Computed values

| Formula | Symmetry | System | Functional | Remark | Result | measured |
|---|---|---|---|---|---|---|
| trigonal Th2NAsO | P3m1 | Va_Th^{0} defect (next to 1 N and 3 O), supercell of 30 atoms | MN15 | - | calculated widest gap in the density of states around EF 2.426 eV; calculated HOMO-LUMO energy gap ΔEHL 2.426 eV | - |
| tetragonal LaAgOSe | P4/nmm | Cd_Ag defect, site fraction 1/8 | BEEF-vdW | - | calculated widest gap in the density of states around EF 1.078 eV; calculated HOMO-LUMO energy gap ΔEHL 0.000 eV | - |
| cubic Hf-Cr-Ru-Al compound HfCrRuAl | F-43m | - | HSE06 | - | calculated widest gap in the density of states around EF 0.617 eV; calculated HOMO-LUMO energy gap ΔEHL 0.617 eV; largest atomic spin magnetic moment 3.475 μB | - |
| MnPdO4 | P-1 | Cr substituting for Mn, 1 in 6 | HISS | - | calculated widest gap in the density of states around EF 2.046 eV; calculated HOMO-LUMO energy gap ΔEHL 2.046 eV; net spin magnetic moment per cell 1 μB; largest atomic spin magnetic moment 2.690 μB | - |
| Sn3Ge5Se5Te3 | Cm | neutral Se vacancy (site 4 of 4), 32-atom cell | DD-RSH-CAM | - | calculated widest gap in the density of states around EF 0.623 eV; calculated HOMO-LUMO energy gap ΔEHL 0.623 eV | - |
| rhombohedral Cd7S6Se | R3m | As_S defect (site 2 of 6), site fraction 1/18 | HSE06 | - | calculated widest gap in the density of states around EF 1.554 eV; calculated HOMO-LUMO energy gap ΔEHL 0.000 eV | - |
| Cd2Zn6S5Se3 | P3m1 | neutral Zn interstitial, 48-atom cell | HSE06 | doubtful: the cells may differ in a second way, such as a distortion that only some of them made, so their differences needn't come from the stated change | calculated widest gap in the density of states around EF 1.562 eV; calculated HOMO-LUMO energy gap ΔEHL 0.147 eV | - |
| tetragonal CsCuBr3 (cesium copper bromide) | I4/mmm | Va_Br^{0} defect (site 1 of 2), supercell of 30 atoms | PBEsol | - | calculated widest gap in the density of states around EF 0.909 eV; calculated HOMO-LUMO energy gap ΔEHL 0.000 eV | undoped CsCuBr3 (orthorhombic, face-sharing octahedral dimers, C2221): band gap 1.8 eV (powder, 300 K, diffuse reflectance UV-Vis) |